ScZnAlO4 (space group R3m) by DFT-PBE → mean atomic volume 11 Å^3/atom
neighborite (sodium magnesium fluoride), under biaxial strain of +1.5% in the (001) plane by DFT-PBEsol → mean atomic volume 12 Å^3/atom [experiment: unstrained NaMgF3 (Pnma): volume = 11.28 Å³/atom (diffraction)]
Ti2PdZn (space group P4/mmm, tetragonal), under biaxial strain of +2% in the (001) plane by rSCAN → mean atomic volume 16 Å^3/atom
TaTi3Se8 (space group P-3m1, trigonal), under biaxial strain of +1.2% in the (0001) plane by PBE+D3(BJ) → mean atomic volume 21 Å^3/atom
Ag3InGa2C3 (space group P-62m) by PET-MAD-S 1.6 (machine-learned potential) → mean atomic volume 16 Å^3/atom
CsCl-type TiRu, at a pressure of 4 GPa by DFT-PBE → mean atomic volume 14 Å^3/atom [experiment: TiRu (Pm-3m) at ambient pressure: volume = 14.47 Å³/atom (diffraction)]
Ir2Cu3Al3 (space group P-6m2, hexagonal) by PET-OMAD-S (machine-learned potential) → mean atomic volume 14 Å^3/atom
YScInN3 (space group I4mm, tetragonal) by MACE-MPA-0 (machine-learned potential) → mean atomic volume 13 Å^3/atom